CaAgS2 (space group P4/mmm, No. 123) was studied in TPSS, where its calculated band-gap energy equals 0.00 eV.
Experiment gives NpN (phase not stated) a band gap of 0 eV (metallic, no gap). NpN (space group P63mc, No. 186) was studied in HSE06 (remark: doubtful), where its calculated band-gap energy equals 0.61 eV.
Within r2SCAN, ZrTa6C7 (space group C2/m, No. 12) ((001) biaxial strain, ε = +3%) is found to have a calculated band-gap energy of 0.00 eV.
CsMg4SbAs2 (space group P4/mmm, No. 123) (biaxially strained by +2% in the (100) plane, cell otherwise fixed) was studied in DSH, where its calculated band-gap energy equals 1.77 eV.
Within HSE06+D3(BJ), C3H3N7S3 (space group P-1) is found to have a calculated band-gap energy of 1.74 eV.
Within PBEsol, Cs2TiWN4 (space group I-4, No. 82) is found to have a calculated band-gap energy of 1.59 eV.
Within PBEsol, TiTaFeIr (space group F-43m) is found to have a calculated band-gap energy of 0.00 eV.
Within revM11, MgAg2GeSe4 (space group Fmm2, No. 42) is found to have a calculated band-gap energy of 5.50 eV.
Experimentally, unstrained V3Pt (Pm-3n) has a band gap of 0 eV (a metal, no gap). A15 V3Pt (space group Pm-3n) (+1% biaxial strain in the (001) plane) was studied in r2SCAN, where its calculated band-gap energy equals 0.00 eV.
In experiments on WSi2 (hexagonal, P6222), the band gap is 0.4 eV (film, resistivity vs temperature). Within HSE06, β-WSi2 (+1.6% strain along the [1-100] axis, no transverse cell relaxation) is found to have a calculated band-gap energy of 0.38 eV.
Within r2SCAN, Sr3Mg2Li2As4 (space group P-3m1, No. 164) is found to have a calculated band-gap energy of 1.49 eV.
CF4 (space group C2/c, No. 15) (pressure: 2 GPa) was studied in HSE06+D3, where its calculated band-gap energy equals 12.30 eV.
As measured, unstrained InTe (tetragonal TlSe-type, I4/mcm) has a band gap of 0.4 eV (77 K, scanning tunnelling spectroscopy). tetragonal InTe (+0.8% strain applied along the [001] axis) was studied in HISS, where its calculated band-gap energy equals 0.48 eV.
Within HSE12s, AlSe2 (space group P-1, No. 2) (in the unit cell of AlS2) is found to have a calculated band-gap energy of 1.44 eV.
Cs3ReH6 (space group Fm-3m, No. 225) was studied in r2SCAN, where its calculated band-gap energy equals 0.00 eV.
Within B3LYP, SrPbZn2O2S2 (space group P3m1, No. 156) is found to have a calculated band-gap energy of 3.69 eV.